Calculated properties

TlInBi$_2$S$_4$ [No. 166], 2/2 SL by r2SCANh → theoretical band-gap energy 0.58 eV
Mg2Cd3ZnTe6 [P-4m2] by optB88-vdW → theoretical band-gap energy 1.12 eV
dolomite-type BaB$_2$SnO$_6$, -0.5% biaxial strain parallel to (0001) by HISS+SOC → theoretical band-gap energy 6.78 eV
Sb$_3$Te$_2$ [No. 166] by hybrid DFT (HSE06) → theoretical band-gap energy 0.00 eV
SrPbF6 [R-3], on the lattice of SrSnF6 by r2SCAN0 → theoretical band-gap energy 7.49 eV
Ga$_3$NPSb [No. 1] by DFT (r2SCAN) → theoretical band-gap energy 0.00 eV
BaAlF6 [Fm-3m] by HSEsol → theoretical band-gap energy 0.00 eV
TaPd$_2$ [No. 71], -0.75% biaxial strain parallel to (100) by SCAN+rVV10 → theoretical band-gap energy 0.00 eV
L12 Ni$_3$Sn, under biaxial strain of +3% in the (001) plane, other dimensions fixed by DFT (PBEsol) → theoretical band-gap energy 0.00 eV [lab value: unstrained Ni3Sn (P63/mmc): band gap 0 eV (a metal, no gap)]
V$_4$N$_2$AsSb [No. 187], fixed Ti$_4$N$_2$AsSb cell by HSE03 → theoretical band-gap energy 0.00 eV
BaZnGe [P63/mmc], +1.6% biaxial strain in the (0001) plane by hybrid DFT (HSE06) → theoretical band-gap energy 0.00 eV
Mg2PbSiBi4 [I-4] by HISS → theoretical band-gap energy 0.00 eV
TiMoCN [No. 119], fixed TiNbCN cell by hybrid DFT (HSE06) → theoretical band-gap energy 0.00 eV
TiSnS4 [P-3m1], +1.5% biaxial strain in the (0001) plane by SOGGA11-X → theoretical band-gap energy 2.93 eV
LuInB$_2$O$_6$ [No. 148] by DD-RSH-CAM → theoretical band-gap energy 7.47 eV
ordered In$_{0.5}$Al$_{0.5}$Zr$_3$ [No. 123] by BEEF-vdW → theoretical band-gap energy 0.00 eV
Zr3TaC2N2 [R-3m], +1.5% biaxial strain in the (0001) plane by hybrid DFT (HSE06) → theoretical band-gap energy 0.00 eV
Mg4Au2In [R-3m] by HSEsol → theoretical band-gap energy 0.00 eV
CaPd$_2$AsP$_3$ [No. 44], under biaxial strain of +2.4% in the (001) plane, other dimensions fixed by MS2 → theoretical band-gap energy 0.00 eV
PtAl$_3$ [No. 166] by hybrid DFT (HSE06) → theoretical band-gap energy 0.00 eV
vacancy-ordered double perovskite Cs2PtCl6 [Fm-3m], at 2 GPa by HSE06@PBE → theoretical band-gap energy 3.14 eV [lab value: Cs2PtCl6 (Fm-3m) at ambient pressure: optical gap 2.16 eV (powder)]
NiAuBi$_3$ [No. 11], under +4.5% shear between [010] and [001] by DFT (PBEsol) → theoretical band-gap energy 0.00 eV
HfSi$_2$GeO$_8$ [No. 35] by hybrid DFT (HSE06) → theoretical band-gap energy 4.65 eV
ordered BeSe$_{0.5}$Te$_{0.5}$ [No. 115] by hybrid DFT (HSE06) → theoretical band-gap energy 2.63 eV